formula	symmetry	case	method	remark	result	experimental value
As2 Cd3 Ga2 S1 Se2	Cm, No. 8	-	r2SCAN	-	magnetic moment per atom 0.00 Bohr magnetons per atom	-
Nb1 Te2 Ti5	P-4m2, No. 115	-	r²SCAN+rVV10	-	volumetric mass density 7.01 g/cm^3; energy relative to competing phases 55 meV/atom; E_coh per atom 4.91 eV atom⁻¹; density of states at the Fermi energy 1.18 per eV per atom	-
Co2 Mn1 Ni1 Sb3 V2	Imm2, No. 44	-	r2SCAN	-	magnetic moment per atom 0.67 Bohr magnetons per atom	-
Ag2 O2 Pt1	Immm, No. 71	-	HSE06+D3	-	formation enthalpy -0.14 eV atom⁻¹	-
Cl1 F1 Fe2 Na6 O8	Fm-3m, No. 225	-	a learned potential, at 300 K with vibrations, on a structure that the potential relaxed and DFT didn't	-	volume at room temperature from a machine-learned potential including vibrational effects 15.58 Å^3/atom	-
O13 Pb3 Ta4	R3m, No. 160	temperature: 300	r2SCAN	-	c-axis lattice thermal conductivity at room temperature from the Boltzmann transport equation with r2SCAN 1.70 W m-1 K-1	-
aluminium nitride	Pnnm, No. 58	-	r2SCAN	-	volume per atom 10.5 Å^3/atom	AlN (P63mc): volume 10.43 Å³/atom (diffraction)
B1 Li5 N4	P4/mmm, No. 123	-	r2SCAN	-	computed smallest direct gap 2.06 eV	-
YMg5Rh	Cmcm	-	PBEsol	-	formation enthalpy -0.27 eV atom⁻¹	-
Al2 Fe5 W1	R-3m, No. 166	-	revTPSS	the magnetic order is undecided	magnetic moment per atom 0.50 Bohr magnetons per atom	-
B2 Ga1 La1 O6	R-3, No. 148	temperature: 300	r2SCAN	-	c-axis lattice thermal conductivity at room temperature from the Boltzmann transport equation with r2SCAN 3.30 W m-1 K-1	-
As1 Ga1 Ge1 La1 O2 Y1 Zn1	R3m, No. 160	-	HSE06	-	minimum direct CB1–CB2 splitting near the CBM (HSE06, up to 5 eV) 0.60 eV; limited density-of-states mass md for electrons with the HSE06 hybrid functional 1.36 m_e	-
RuONCl3	Cmcm	-	the Bethe-Salpeter equation for an X-ray absorption spectrum (on r²SCAN's bands)	-	BSE-calculated cross-section σ at the first peak of the oxygen K-edge NEXAFS spectrum 6.84 Mb	-
Al1 Rb1 Te2	I4/mcm, No. 140	-	r²SCAN+rVV10	-	volume per atom 33.7 Å^3/atom	-
CuBe4O5	P-4m2	-	r²SCAN+U	-	wavenumber of the softest optical phonon 84 cm-1	-
Ag1 Au1 Li2 S2	C2/m, No. 12	-	r²SCANh, of the electrons alone, at long wavelengths	-	optical anisotropy Δn 0.568; refractive index n 2.327	-
Al30 Cd1 Sb32 Si1	P-42m, No. 111	-	r²SCAN+rVV10	-	formation enthalpy -0.20 eV atom⁻¹	-
La2SnS5	Pbam	-	r2SCAN	-	formation enthalpy -1.78 eV atom⁻¹	-
orthorhombic PMW	-	-	DD-RSH-CAM with spin-orbit coupling	-	computed smallest vertical gap relative to the band gap Eg, both from DD-RSH-CAM 0.00 eV	-
CaAg2GeTe4	I-42m	-	HSE06	-	volume per atom 34.1 Å^3/atom	-
Ac2 O4	C2/m, No. 12	-	r2SCAN	-	G 48 GPa; Young's modulus E 125 GPa	-
Sc2Te3	Fddd	(102) surface	r2SCAN	-	E_surf 0.45 J m-2	-
As2 Cd1 Mg2	I4₁/acd, No. 142	-	r2SCAN	-	G 24 GPa; Young's modulus E 64 GPa	-
Bi2SiTe4	R-3m	-	HSE06	without spin-orbit coupling	computed band gap 0.88 eV	-
zinc-blende Sn₀.₅Si₀.₅	-	-	r²SCAN+rVV10	-	volume per atom 27.0 Å^3/atom	-
B2 Nb2 Rh1	P4/mnc, No. 128	-	r2SCAN	-	volume per atom 11.9 Å^3/atom	-
Ge1 Os1 S1	Pmn2₁, No. 31	temperature: 300, grain: 20	r²SCAN+rVV10	-	κL along the highest-κ direction at room temperature (r2SCAN, BTE) 29.56 W m-1 K-1; isotopically pure average lattice thermal conductivity at room temperature (r2SCAN, BTE) 30.18 W m-1 K-1; proportion of heat-carrying phonon scattering due to four-phonon interactions in an r2SCAN BTE calculation at room temperature 2.8 %; phonon mean free path at 50% cumulative lattice thermal conductivity at room temperature (BTE, r2SCAN) 96.5 nm; lattice thermal conductivity along the a axis at room temperature from the Boltzmann transport equation with r2SCAN 29.56 W m-1 K-1; b-axis lattice thermal conductivity at room temperature from the Boltzmann transport equation with r2SCAN 26.89 W m-1 K-1	-
Hf1 Pd1 Zr2	Cmcm, No. 63	-	PBEsol	-	G 35 GPa; Young's modulus E 96 GPa	-
Pb1 Pt1 Ti1	F-43m, No. 216	-	HSE06	-	computed smallest direct gap 2.00 eV	-
hafnium molybdate	P-3m1, No. 164	-	HSE06	-	computed smallest direct gap 4.80 eV	-
As1 K1 Li1 Na1	Pmn2₁, No. 31	-	HSE06	-	computed smallest direct gap 0.95 eV	-
Al2 Ge4 O11	P-1, No. 2	-	r²SCAN+D4	-	volume per atom 13.5 Å^3/atom	-